PBEsol run on Cd3 Pb1 Se4 in Pmmm (remark: without LO-TO splitting) finished: highest zone-center phonon frequency = 162 cm⁻¹
HSE06 run on Cl2 I4 Rb2 Ti1 in C2/m finished: volume = 38.8 Å³ per atom
PET-OMat-S (machine-learned potential) run on Li1 Na1 Sb1 Tl1 in R3m finished: lowest optical phonon at the zone centre (negative if imaginary) = 74.20 cm⁻¹
rVV10 run on Br2 Ga1 I1 in C2/m (remark: without LO-TO splitting) finished: highest zone-center phonon frequency = 287 cm⁻¹
r2SCAN+D4 run on K3 Na1 Se2 in P4̄m2 finished: calculated smallest direct gap = 2.538 eV
HSE06 run on Br6 Li1 Rb1 Te1 in P312 finished: calculated band gap = 3.36 eV
MS-PBEl run on O4 Rh1 Ta1 in Cmmm finished: volume = 11.4 Å³ per atom
HSE06 run on O5 Sn1 W1 in Cm finished: calculated band gap = 2.13 eV
r2SCAN+rVV10 run on palmierite-type Ba₃Nb₂O₈ in R3̄m, under biaxial strain of -1% in the (101̄0) plane finished: volume = 17.0 Å³ per atom [measured: unstrained Ba3Nb2O8 (R-3m): volume = 17.29 Å³/atom (diffraction)]
SG4 run on Ba1 Ga4 Zn3 in P4/mmm finished: formation energy = -0.23 eV per atom
HISS run on Fe2CoGe in P4/mmm, +1% biaxial strain in the (100) plane finished: calculated band gap = 0.00 eV
Hartree-Fock run on Hf1 Pt1 S4 in P3̄m1, under biaxial strain of -1% in the (0001) plane finished: calculated band gap = 7.28 eV